Calculated properties

Within SevenNet-0 (machine-learned potential), InAl2GaS6 (space group Cm) (remark: doubtful: it relaxed to a cell whose proportions differ from the given one's by over 8%) is found to have a K0 of 20 GPa.
Within DFT (LDA), In₂ScAlO₆ (space group P-6m2) (remark: doubtful) is found to have an orientationally averaged effective hole mass (harmonic average) of 2.442 m_e.
Within r2SCAN+D4, K2Te (space group Fm-3m) is found to have a modulus of rigidity (Hill average) of 7.04 GPa, a Young's modulus (Voigt–Reuss–Hill average) of 18.25 GPa, an elastic modulus C11 of 24.54 GPa, an elastic modulus C12 of 10.14 GPa and an elastic modulus C44 of 6.93 GPa.
Within DFT-PBEsol, Cd₅S₄Se (space group R3m) is found to have an average volume per atom of 25.5 A^3/atom.
TaRuC₂ (space group P4/mmm) was studied in DFT (LDA) (remark: doubtful: it includes the strain energy of another functional's geometry), where its formation energy equals 0.17 eV/atom.
TaSi2 (space group P6222) (on the lattice of TaGe2) was studied in DFT-PBEsol, where its electronic DOS in a window of about ±0.2 eV centered on the Fermi energy equals 0.388 states/eV per atom.
Hf₂CS₂ (space group I4/mmm) was studied in PBE+D3(BJ), where its modulus of rigidity (Hill average) equals 40.30 GPa, its Young's modulus (Voigt–Reuss–Hill average) equals 99.55 GPa, its elastic modulus C11 equals 297.8 GPa, its elastic modulus C12 equals 92.23 GPa, its elastic modulus C13 equals 8.36 GPa and its elastic modulus C33 equals 34.20 GPa.
Within DFT-PBE, InAlAsSb (space group Pmm2) is found to have a maximum distance from As to its first-shell neighbors of 2.687 Å.
Ta₂Nb₂C₃Si (space group R3m) (uniaxial strain ∥ [0001]: -1.5%) was studied in DFT-r2SCAN, where its electronic DOS in a window of about ±0.2 eV centered on the Fermi energy equals 0.524 states/eV per atom.
InGaSeTe (space group Fmmm) was studied in DFT-PBE, where its formation energy equals -0.39 eV/atom.
Pb₂ZrHfO₆ (space group P4/mmm) was studied in DFT-PBE, where its average volume per atom equals 14.6 A^3/atom.
GeSi2N4 (space group P21/m) (+3% biaxial strain in the (001) plane) was studied in GFN1-xTB (tight binding), where its average volume per atom equals 12.3 A^3/atom.
Cd2SeTe (space group P3m1) (+3% biaxial strain in the (0001) plane, other dimensions held) was studied in PBE+D2, where its calculated band gap equals 0.15 eV.
CdZn3S2Se2 (space group P3m1) (+2.4% uniaxial strain along [1-100], other dimensions held) was studied in Stillinger-Weber (force field), where its strain energy per atom equals 4.702 meV atom⁻¹ and its tension-positive uniaxial stress equals 2.819 GPa.
Within DFT-r2SCAN, Cd3S2Se (space group Cm) is found to have an average volume per atom of 26.6 A^3/atom.
Within DFT-PBE, Ru₂Co₂Cu₃Al₇ (space group P4mm) (at 9 GPa) is found to have a lattice parameter a of 2.919 Å, a lattice parameter c of 20.20 Å, a calculated density of 6.749 g/cm^3, a ⟨dNN⟩ of 2.497 Å, a shortest bond length from Al to its first coordination sphere of 2.428 Å and a maximum distance from Al to its first-shell neighbors of 2.971 Å.
Within DFT (LDA), Ta₂CrC₂ (space group R-3m) (remark: doubtful: it includes the strain energy of another functional's geometry) is found to have a formation energy of -0.34 eV/atom.
polar orthorhombic ZrO₂ (biaxial ε∥ = -1.2%, (100) plane) was studied in DFT-PBE, where its orientationally averaged effective hole mass (harmonic average) equals 2.061 m_e, its strain energy per atom equals 4.341 meV atom⁻¹ and its mean in-plane stress σ∥ (positive = tensile) equals -4.875 GPa.
Cu₂MgSiO₄ (space group P-3m1) was studied in DFT-PBE (remark: doubtful), where its electronic DOS in a window of about ±0.2 eV centered on the Fermi energy equals 0.347 states/eV per atom.
LaYO3 (space group P3m1) (at 10 GPa) was studied in DFT-PBE, where its relative permittivity εr (electronic contribution, averaged over directions) equals 4.739.
Within PBE+D3(BJ), ReSSe (space group P6₃mc) is found to have a calculated band gap of 0.00 eV. In experiments on ReSSe (alloy, P-1), the optical gap is 1.39 eV (exciton peak in optical absorption).
CuCo₂CrO₄ (space group C2/m) (biaxial ε∥ = -0.5%, (001) plane) was studied in DFT-PBEsol, where its electronic DOS in a window of about ±0.2 eV centered on the Fermi energy equals 0.240 states/eV per atom, its spin polarisation near the Fermi level equals 17.20 %, its maximum local spin moment equals 3.279 μ_B, its strain energy per atom equals 0.692 meV atom⁻¹ and its mean in-plane stress σ∥ (positive = tensile) equals -1.923 GPa.
Within DFT-HSE06, LiCuFBr (space group P3m1) is found to have a calculated band gap of 2.24 eV.
Within WC, SbCrN (space group P4/nmm) (remark: doubtful: it includes the strain energy of another functional's geometry) is found to have a formation energy of 0.35 eV/atom.
Within DFT (LDA), Ga₄ISe₂S (space group Cm) (remark: doubtful: it relaxed to a cell whose proportions differ from the given one's by over 8%) is found to have an electronic DOS in a window of about ±0.2 eV centered on the Fermi energy of 0.381 states/eV per atom.
Within RPBE, Ba₂SrZr₃O₉ (space group Cmmm) (remark: doubtful: it includes the strain energy of another functional's geometry) is found to have a formation energy of -3.06 eV/atom.
In₅AlP₆ (space group Cm) (uniaxial strain ∥ [001]: -2%) was studied in DFT-PBEsol, where its average volume per atom equals 24.3 A^3/atom.
Within DFT-PBEsol, LaYCuS₄ (space group I4mm) (at 10 GPa) is found to have a volumetric strain of -8.820 %.
Within DFT-r2SCAN, a nanosheet of GaTe (in-plane uniaxial ε = +6%, ⊥ shortest lattice translation, other dimensions kept constant) is found to have an electron affinity of 4.00 eV.
Within PBE+D3(BJ), BiVS₄ (space group P2/m) (biaxial ε∥ = +1%, (100) plane) is found to have a lattice parameter a of 5.217 Å, a unit-cell edge length b of 3.543 Å, a lattice parameter c of 6.651 Å, a calculated density of 5.253 g/cm^3, a ⟨dNN⟩ of 2.424 Å and a shortest bond length from S to its first coordination sphere of 2.333 Å.
Within DFT-PBE, 4H-SiC (biaxial ε∥ = +4.5%, (0001) plane) is found to have a static k value of 11.1. As measured, unstrained SiC (4H, P63mc) has a static permittivity of 10.
Within PET-MAD-S 1.6 (machine-learned potential), α-GeTe (space group R3m) (remark: without LO-TO splitting) is found to have a top zone-centre optical mode of 149 1/cm. Experiment gives it a highest zone-centre phonon of 123 cm⁻¹ (Raman).